{"compound": "gamma-titanium aluminide", "space_group": "P4/mmm", "method": "r2SCAN", "formation energy [eV per atom]": -0.5, "measured": "formation enthalpy -72.7 kJ/mol"}
{"compound": "Al2BaBi2O7", "space_group": "R32", "method": "r2SCAN", "volume [Å³ per atom]": 18}
{"compound": "Au3In2Pd3", "space_group": "Pmmm", "system": "-1% [001] uniaxial strain", "method": "MACE-MPA-0 (machine-learned potential)", "energy relative to the unstrained cell [meV/atom]": 0.331, "uniaxial stress, positive in tension [GPa]": -0.593}
{"compound": "Mo2TaVSe8", "space_group": "Pmm2", "method": "r2SCAN", "net magnetic moment [μB per atom]": 0.1}